LiSi8 (P-43m) was studied in r²SCAN, where its highest zone-centre vibrational wavenumber excluding the longitudinal-optical (LO) shift equals 519 cm^-1, its minimum optical vibrational frequency equals 143 cm^-1 and its rms vibrational wavenumber equals 341 cm^-1.
the hafnium palladium hydride Hf$_2$PdH$_2$ (I4/mmm) was studied in r²SCAN, where its highest zone-centre vibrational wavenumber excluding the longitudinal-optical (LO) shift equals 1195 cm^-1, its minimum optical vibrational frequency equals 99 cm^-1 and its vibrational frequency of hydrogen moving in phase with its own copies equals 1148 cm^-1.
MgInGaS4 (I-4) was studied in r2SCAN+rVV10, where its highest zone-centre vibrational wavenumber excluding the longitudinal-optical (LO) shift equals 362 cm^-1, its position of the strongest Raman peak equals 213 cm^-1, its Raman scattering efficiency of the strongest peak above 50 cm⁻¹ equals 1437.1 10⁻⁹ per cm and steradian, its total Raman scattering efficiency above 50 cm⁻¹ (excluding LO modes) equals 2431.7 10⁻⁹ per cm and steradian and its integrated intensity of the strongest Raman peak relative to the total above 50 cm⁻¹ (LO modes excluded) equals 59 %.
Within r2SCAN+rVV10, the potassium ruthenium phosphide KRu$_2$P$_2$ (I4/mmm) is found to have a highest zone-centre vibrational wavenumber excluding the longitudinal-optical (LO) shift of 383 cm^-1, a minimum optical vibrational frequency of 106 cm^-1 and a vibrational frequency of potassium moving in phase with its own copies of 114 cm^-1.
the cesium niobium oxide Cs$_3$NbO$_4$ (I$\bar{4}$3m) (window: 120 400) was studied in GGA-PBEsol, where its highest zone-centre vibrational wavenumber excluding the longitudinal-optical (LO) shift equals 783 cm^-1.
Ba(N$_3$)I (P4/nmm) was studied in r²SCAN, where its highest zone-centre vibrational wavenumber excluding the longitudinal-optical (LO) shift equals 2212 cm^-1, its frequency of the most intense Raman mode in the 120–400 cm⁻¹ range equals 173 cm^-1, its Raman scattering efficiency of the strongest peak in the 120–400 cm⁻¹ range equals 134.4 10⁻⁹ per cm and steradian, its total Raman scattering efficiency in the 120–400 cm⁻¹ range (excluding LO modes) equals 134.4 10⁻⁹ per cm and steradian and its integrated intensity of the strongest Raman peak between 120 and 400 cm⁻¹ relative to the whole spectrum equals 16 %.
Y$_2$Pb$_2$Sn intermetallic (P4/mmm) was studied in r²SCAN, where its highest zone-centre vibrational wavenumber excluding the longitudinal-optical (LO) shift equals 154 cm^-1, its minimum optical vibrational frequency equals 30 cm^-1 and its vibrational frequency of yttrium moving in phase with its own copies equals 98 cm^-1.
Within r²SCAN, thallium chlorate (R3m) is found to have a highest zone-centre vibrational wavenumber excluding the longitudinal-optical (LO) shift of 929 cm^-1, a frequency of the most intense Raman mode in the 120–400 cm⁻¹ range of 141 cm^-1, a Raman scattering efficiency of the strongest peak in the 120–400 cm⁻¹ range of 135.6 10⁻⁹ per cm and steradian, a total Raman scattering efficiency in the 120–400 cm⁻¹ range (excluding LO modes) of 135.6 10⁻⁹ per cm and steradian and an integrated intensity of the strongest Raman peak between 120 and 400 cm⁻¹ relative to the whole spectrum of 23 %.
Within r²SCAN, the yttrium aluminum carbide YAlC (Cmcm) is found to have a highest zone-centre vibrational wavenumber excluding the longitudinal-optical (LO) shift of 599 cm^-1, a minimum optical vibrational frequency of 157 cm^-1 and an rms vibrational wavenumber of 342 cm^-1.
BaSn$_5$ intermetallic (P6/mmm) was studied in r²SCAN, where its highest zone-centre vibrational wavenumber excluding the longitudinal-optical (LO) shift equals 138 cm^-1, its minimum optical vibrational frequency equals 28 cm^-1 and its vibrational frequency of barium moving in phase with its own copies equals 72 cm^-1.
the potassium calcium hydride KCaH$_3$ (Pnma) was studied in r²SCAN, where its highest zone-centre vibrational wavenumber excluding the longitudinal-optical (LO) shift equals 1324 cm^-1.
Within r²SCAN, ordered Na$_{0.5}$Li$_{0.5}$GaS$_2$ (I$\bar{4}$) is found to have a highest zone-centre vibrational wavenumber excluding the longitudinal-optical (LO) shift of 365 cm^-1, a frequency of the most intense Raman mode in the 120–400 cm⁻¹ range of 274 cm^-1, a Raman scattering efficiency of the strongest peak in the 120–400 cm⁻¹ range of 310.1 10⁻⁹ per cm and steradian, a total Raman scattering efficiency in the 120–400 cm⁻¹ range (excluding LO modes) of 524.9 10⁻⁹ per cm and steradian and an integrated intensity of the strongest Raman peak between 120 and 400 cm⁻¹ relative to the whole spectrum of 53 %.
When Cs2NaInCl6 (Fm-3m) is measured, the highest zone-centre phonon is 292 cm⁻¹ (powder, Raman spectroscopy). Within r2SCAN+rVV10, Cs2NaInCl6 (Fm-3m) is found to have a highest zone-centre vibrational wavenumber excluding the longitudinal-optical (LO) shift of 298 cm^-1, a Raman scattering efficiency of the strongest peak in the 120–400 cm⁻¹ range of 109.5 10⁻⁹ per cm and steradian, a total Raman scattering efficiency in the 120–400 cm⁻¹ range (excluding LO modes) of 209.0 10⁻⁹ per cm and steradian and an integrated intensity of the strongest Raman peak between 120 and 400 cm⁻¹ relative to the whole spectrum of 50 %.
Within r²SCAN, the cesium rubidium tin oxide CsRbSnO$_3$ (C2/c) is found to have a highest zone-centre vibrational wavenumber excluding the longitudinal-optical (LO) shift of 659 cm^-1, a frequency of the most intense Raman mode in the 120–400 cm⁻¹ range of 188 cm^-1, a Raman scattering efficiency of the strongest peak in the 120–400 cm⁻¹ range of 57.2 10⁻⁹ per cm and steradian, a total Raman scattering efficiency in the 120–400 cm⁻¹ range (excluding LO modes) of 137.6 10⁻⁹ per cm and steradian and an integrated intensity of the strongest Raman peak between 120 and 400 cm⁻¹ relative to the whole spectrum of 19 %.
SrZn(CN$_2$)$_2$ (Cmcm) was studied in r²SCAN, where its highest zone-centre vibrational wavenumber excluding the longitudinal-optical (LO) shift equals 2247 cm^-1.
LiAgGe$_2$Cl$_6$ (R3) was studied in r²SCAN, where its highest zone-centre vibrational wavenumber excluding the longitudinal-optical (LO) shift equals 315 cm^-1, its frequency of the most intense Raman mode in the 120–400 cm⁻¹ range equals 180 cm^-1, its Raman scattering efficiency of the strongest peak in the 120–400 cm⁻¹ range equals 239.1 10⁻⁹ per cm and steradian, its total Raman scattering efficiency in the 120–400 cm⁻¹ range (excluding LO modes) equals 913.3 10⁻⁹ per cm and steradian and its integrated intensity of the strongest Raman peak between 120 and 400 cm⁻¹ relative to the whole spectrum equals 16 %.
bismuth chloride (P$\bar{3}$) was studied in r2SCAN+rVV10, where its highest zone-centre vibrational wavenumber excluding the longitudinal-optical (LO) shift equals 275 cm^-1, its frequency of the most intense Raman mode in the 120–400 cm⁻¹ range equals 246 cm^-1, its Raman scattering efficiency of the strongest peak in the 120–400 cm⁻¹ range equals 2174.5 10⁻⁹ per cm and steradian, its total Raman scattering efficiency in the 120–400 cm⁻¹ range (excluding LO modes) equals 3229.7 10⁻⁹ per cm and steradian and its integrated intensity of the strongest Raman peak between 120 and 400 cm⁻¹ relative to the whole spectrum equals 41 %.
Experiment gives YTaO4 (P2/c) a highest zone-centre phonon of 818 cm⁻¹ (M' (modified monoclinic), powder, Raman-active modes only, Raman spectroscopy). Within r²SCAN, M'-YTaO4 (P2/c) is found to have a highest zone-centre vibrational wavenumber excluding the longitudinal-optical (LO) shift of 815 cm^-1, a frequency of the most intense Raman mode in the 120–400 cm⁻¹ range of 281 cm^-1, a Raman scattering efficiency of the strongest peak in the 120–400 cm⁻¹ range of 101.0 10⁻⁹ per cm and steradian, a total Raman scattering efficiency in the 120–400 cm⁻¹ range (excluding LO modes) of 278.8 10⁻⁹ per cm and steradian and an integrated intensity of the strongest Raman peak between 120 and 400 cm⁻¹ relative to the whole spectrum of 14 %.
iodosyl trifluoride (P2$_1$2$_1$2$_1$) was studied in r2SCAN+rVV10, where its highest zone-centre vibrational wavenumber excluding the longitudinal-optical (LO) shift equals 824 cm^-1, its frequency of the most intense Raman mode in the 120–400 cm⁻¹ range equals 285 cm^-1, its Raman scattering efficiency of the strongest peak in the 120–400 cm⁻¹ range equals 45.5 10⁻⁹ per cm and steradian, its total Raman scattering efficiency in the 120–400 cm⁻¹ range (excluding LO modes) equals 197.6 10⁻⁹ per cm and steradian and its integrated intensity of the strongest Raman peak between 120 and 400 cm⁻¹ relative to the whole spectrum equals 3 %.
Experimentally, CaCO3 (Pnma) has a highest zone-centre phonon of 1575 cm⁻¹ (298 K, Raman spectroscopy). calcium carbonate (P$\bar{1}$) was studied in r²SCAN, where its highest zone-centre vibrational wavenumber excluding the longitudinal-optical (LO) shift equals 1486 cm^-1, its frequency of the most intense Raman mode in the 120–400 cm⁻¹ range equals 173 cm^-1, its Raman scattering efficiency of the strongest peak in the 120–400 cm⁻¹ range equals 26.6 10⁻⁹ per cm and steradian, its total Raman scattering efficiency in the 120–400 cm⁻¹ range (excluding LO modes) equals 85.8 10⁻⁹ per cm and steradian and its integrated intensity of the strongest Raman peak between 120 and 400 cm⁻¹ relative to the whole spectrum equals 19 %.
Within r²SCAN, SbAsO$_4$ (P2$_1$/m) is found to have a highest zone-centre vibrational wavenumber excluding the longitudinal-optical (LO) shift of 896 cm^-1, a frequency of the most intense Raman mode in the 700–1400 cm⁻¹ range of 882 cm^-1, a Raman scattering efficiency of the strongest peak in the 700–1400 cm⁻¹ range of 734.2 10⁻⁹ per cm and steradian, a total Raman scattering efficiency in the 700–1400 cm⁻¹ range (excluding LO modes) of 830.9 10⁻⁹ per cm and steradian and an integrated intensity of the strongest Raman peak between 700 and 1400 cm⁻¹ relative to the whole spectrum of 41 %.
Experimentally, Ba2MgUO6 (Fm-3m) has a highest zone-centre phonon of 753 cm⁻¹ (powder, Raman). double perovskite Ba₂MgUO₆ was studied in r²SCAN, where its highest zone-centre vibrational wavenumber excluding the longitudinal-optical (LO) shift equals 751 cm^-1, its position of the strongest Raman peak equals 751 cm^-1, its Raman scattering efficiency of the strongest peak above 50 cm⁻¹ equals 303.9 10⁻⁹ per cm and steradian, its total Raman scattering efficiency above 50 cm⁻¹ (excluding LO modes) equals 817.6 10⁻⁹ per cm and steradian and its integrated intensity of the strongest Raman peak relative to the total above 50 cm⁻¹ (LO modes excluded) equals 37 %.
Within r²SCAN, aluminum arsenate (I$\bar{4}$) is found to have a highest zone-centre vibrational wavenumber excluding the longitudinal-optical (LO) shift of 980 cm^-1, a frequency of the most intense Raman mode in the 120–400 cm⁻¹ range of 359 cm^-1, a Raman scattering efficiency of the strongest peak in the 120–400 cm⁻¹ range of 101.6 10⁻⁹ per cm and steradian, a total Raman scattering efficiency in the 120–400 cm⁻¹ range (excluding LO modes) of 141.3 10⁻⁹ per cm and steradian and an integrated intensity of the strongest Raman peak between 120 and 400 cm⁻¹ relative to the whole spectrum of 50 %.
Experimentally, BaSnF4 (P4/nmm) has a highest zone-centre phonon of 467 cm⁻¹ (powder, Raman at ambient pressure). tetragonal barium tetrafluorostannate was studied in r2SCAN+rVV10, where its highest zone-centre vibrational wavenumber excluding the longitudinal-optical (LO) shift equals 457 cm^-1, its frequency of the most intense Raman mode in the 120–400 cm⁻¹ range equals 147 cm^-1, its Raman scattering efficiency of the strongest peak in the 120–400 cm⁻¹ range equals 60.0 10⁻⁹ per cm and steradian, its total Raman scattering efficiency in the 120–400 cm⁻¹ range (excluding LO modes) equals 95.1 10⁻⁹ per cm and steradian and its area of the strongest Raman peak at 120–400 cm⁻¹ normalized to the total area above 50 cm⁻¹ (LO phonons omitted) equals 20 %.